{"formula": "CBr4", "sg": "I-42m, #121", "case": "under 1 GPa pressure", "lab value": "CBr4 (C2/c) at ambient pressure: density 3.42 g/cm³", "xc": "HSE06+D3", "lattice constant a [Å]": 5.632, "lattice constant c [Å]": 9.088, "density [g/cm³]": 3.821, "mean distance to the nearest neighbour [Å]": 1.927, "shortest distance from Br to its first shell of neighbours [Å]": 1.927, "longest distance from Br to its first shell of neighbours [Å]": 1.927}
{"formula": "CdZn4La6Si", "sg": "Cmmm, #65", "xc": "BEEF-vdW", "remark": "doubtful: it includes the strain energy of another functional's geometry", "energy of formation [eV per atom]": -0.4}
{"formula": "FeSi-type RuSi", "case": "-0.75% (111) biaxial strain", "lab value": "unstrained RuSi (P213): band gap 0.26 eV (electrical transport)", "xc": "MN15-L", "calculated band gap [eV]": 0.3}
{"formula": "TiO2", "sg": "P6_3/mmc, #194", "case": "under 6 GPa pressure", "lab value": "TiO2 (P42/mnm) at ambient pressure: volume 10.38 Å³/atom (diffraction)", "xc": "LAK", "volume [Å³ per atom]": 23}
{"formula": "TiP2O6F2", "sg": "P-3, #147", "xc": "r2SCAN+D3(BJ)", "remark": "doubtful", "mean electron mass [electron masses]": 2.44}
{"formula": "ZnBiPTe", "sg": "R-3m, #166", "xc": "TPSSh", "calculated smallest direct gap [eV]": 0.949}
{"formula": "PbSnGe2", "sg": "Pmc2_1, #26", "xc": "LDA", "density of states within about 0.2 eV of the Fermi level [states/eV per atom]": 0.084}
{"formula": "MoCuO4-III", "sg": "P-1, #2", "lab value": "volume 11.13 Å³/atom (diffraction)", "xc": "GGA-PBEsol", "remark": "not the ground state", "volume [Å³ per atom]": 11}
{"formula": "C10H4N2S2", "sg": "P-1, #2", "case": "(010) biaxial strain, ε∥ = +1%, ε⊥ = 0", "xc": "DD-r2SCANH", "calculated band gap [eV]": 3.8}
{"formula": "TiReCo4", "sg": "F-43m", "xc": "r²SCAN", "net moment [μB per atom]": 1.2}
{"formula": "IrCuLa2As2O2", "sg": "P-4m2, #115", "case": "(001) biaxial strain, ε∥ = -4.5%, ε⊥ = 0", "xc": "HSE", "density of states within about 0.2 eV of the Fermi level [states/eV per atom]": 0.305}
{"formula": "Zn5Cd2S7", "sg": "R3m, #160", "xc": "LDA", "mean electron mass [electron masses]": 0.16}